DFT results

According to DFT (r2SCAN), rhombohedral NiSnF₆ (R3̄) has a lowest zone-center optical phonon frequency (negative if imaginary) of 134.4 cm-1.
At the DFT (r2SCAN) level, orthorhombic La₂RuCuZn₄ (Amm2) shows an e-ph coupling constant of 0.709 and an electron mean free path at 300 K of 2.946 nm.
According to CAM-B3LYP, monoclinic AlCl₂I (C2/m) (in the unit cell of GaCl₂I) has a calculated energy band gap of 7.65 eV.
According to DFT (r2SCAN), tetragonal HfV₂N (P4/nmm) has a volume of 12.7 Å³ per atom.
According to DFT (LDA), cubic NbV₂ (Fd3̄m) has a volume of 14.4 Å³ per atom.
According to SevenNet-0 (machine-learned potential), trigonal CsLiZrF₆ (P312) has a ΔE_f of -3.36 eV atom⁻¹.
At the hybrid DFT (HSE06) level, white tin (Sn) (uniaxial strain ∥ [001]: -1%) shows a volume of 27.2 Å³ per atom. Measurements on unstrained Sn (I41/amd) find a volume of 27.05 Å³/atom (diffraction).
At the DFT-PBEsol level, monoclinic Ca₂Zn₄S₂TeSe₃ (C2) (remark: doubtful) shows an average high-frequency dielectric constant of 6.246 and an orientationally averaged refractive index in the long-wavelength limit of 2.499.
At the PET-OMAD-S (machine-learned potential) level, hexagonal Y₃CuGa₂Al₃ (P6̄2m) shows a lowest zone-center optical phonon frequency (negative if imaginary) of 111.1 cm-1.
At the PBE0-1/3 level, rhombohedral InAl₂B₂As₅ (R3m) shows a volume of 19.9 Å³ per atom.
According to AM05, trigonal Sn₃Ge₂Si₃ (P3m1) has a ΔE_f of 0.17 eV atom⁻¹.
According to r2SCAN+D3(BJ), trigonal MoReS₃Te (P3m1) has a volume of 19.1 Å³ per atom.
According to hybrid DFT (HSE06), tetragonal TaRh (P4/nmm) has an electronic density of states near the Fermi level (within about 0.2 eV) of 0.558 states/eV per atom and a Fermi-surface average of v_F of 4.629 10⁵ m/s.
According to DFT (LDA), monoclinic V₂Al₃ (C2/m) (uniaxial strain ∥ [001]: -2%) has an electronic density of states near the Fermi level (within about 0.2 eV) of 0.421 states/eV per atom.
According to LAK, Ga2AlN3 (I-4m2) (+0.8% uniaxial strain along [110]) has a volume of 11.4 Å³ per atom.
At the revTPSS level, rhombohedral Al₂PAs (R3̄m) shows a volume of 17.0 Å³ per atom.
At the DFT (r2SCAN) level, K2PtS2 (Cmc21) (at 4 GPa) shows a volume of 22.8 Å³ per atom. In the lab, K2PtS2 (Immm) at ambient pressure shows a volume of 23.82 Å³/atom (diffraction).
According to mBEEF, orthorhombic La₂CuGa (Pmm2) has a ΔE_f of -0.39 eV atom⁻¹.
According to DFT-PBEsol, YAuGa (P63mc) (on the lattice of YAuSi) (remark: without LO-TO splitting) has a highest phonon wavenumber at q = 0 (without LO–TO splitting) of 229 cm-1.
According to optB88-vdW+U+SOC, orthorhombic MnTe (Cmc2₁) (-2.4% isotropic strain within the (100) plane) has a total magnetic moment per atom of 0.00 μB per atom.
At the rVV10 level, trigonal TiVSeTe₃ (P3m1) shows a total magnetic moment per atom of 0.16 μB per atom.
At the DFT (LDA) level, rhombohedral Mg₃Al₂O₆ (R3m) shows a harmonic average of the effective mass of holes over crystal directions of 3.036 m_e.
At the DFT (r2SCAN) level, trigonal VCrC (P3m1) (in the unit cell of HfCrC) (remark: doubtful: the cells may be in different spin or electronic states, so their differences needn't come from the stated change) shows a lowest zone-center optical phonon frequency (negative if imaginary) of 210.3 cm-1.
According to DD-PBE0, TiGeO4 (P2/c) (on the lattice of SnGeO4) has a calculated energy band gap of 3.66 eV.
According to r2SCAN+D4, trigonal In₂Bi₂Se₅ (P3̄m1) has a ΔE_f of -0.48 eV atom⁻¹.
According to MS1, orthorhombic Sc₃PS₂ (Immm) has a volume of 18.4 Å³ per atom.
According to SG4, BaPtInSn2 (Imm2) has a volume of 26.2 Å³ per atom.
At the MS2 level, CdO (R3m) shows a calculated energy band gap of 0.00 eV. Experiment gives CdO (Fm-3m) a band gap of 0.84 eV (100 K, thermoreflectance).
At the optB86b-vdW level, monoclinic Ni₄NbWAl₆ (C2/m) shows an electronic density of states near the Fermi level (within about 0.4 eV) of 0.583 states/eV per atom.
At the hybrid DFT (HSE06) level, Mg4ZrAg (P4/mmm) (remark: without LO-TO splitting) shows a highest phonon wavenumber at q = 0 (without LO–TO splitting) of 254 cm-1.
According to DFT (r2SCAN), orthorhombic NbNi₂ (Immm) (+2.4% isotropic strain within the (001) plane) has a longest Ni–X distance (X = first-shell neighbor) of 2.872 Å and a (001) out-of-plane strain of -1.814 %.
According to SCAN, trigonal Ga₂AlPSb₂ (P3m1) (biaxially strained by +2% in the (101̄0) plane, cell otherwise fixed) has an electronic density of states near the Fermi level (within about 0.2 eV) of 0.038 states/eV per atom.